Computed values

Compound; Symmetry; Case; expt.; Theory; Remark; Result
Bi2Mg2Ca; P-3m1; uniaxial strain ∥ [0001]: +1.5%; -; LDA; -; lowest zone-center optical phonon frequency (negative if imaginary) 60.55 cm^-1
wurtzite InAs; -; -; InAs (P63mc): highest zone-centre phonon 217.2 cm⁻¹ (nanostructure, 78 K, Raman scattering); PBE; without LO-TO splitting; highest-frequency Γ mode without LO–TO splitting 203 cm^-1
TaGaO4; I41/amd; -; -; PBEsol; -; "ρ 7.905 g/cc; mean nearest-neighbour (NN) spacing 1.844 angstrom; lattice parameter a 6.427 angstrom; unit-cell edge length c 6.401 angstrom; avg. NN distance at the Ga site (4 neighbors) 1.810 angstrom"
Sn2NiCu5; Pmm2; -; -; PBE; -; "lattice parameter a 4.338 angstrom; unit cell dimension b 5.412 angstrom; unit-cell edge length c 4.862 angstrom; ρ 8.930 g/cc; mean nearest-neighbour (NN) spacing 2.628 angstrom; shortest bond length from Sn to its first coordination sphere 2.673 angstrom"
NiPtCo2; Cmmm; uniaxial strain ∥ [001]: -1.5%; -; EAM (force field); -; V/N 12 A^3/atom
AsGa3N4; P3m1; -; -; rSCAN; -; calculated electronic band gap 0.2 eV
ScInO3; P63/mmc; -; -; r²SCAN; -; calculated electronic band gap 3.0 eV
AlGaInP3; P3m1; -; -; PBE; -; bulk modulus K 72 GPa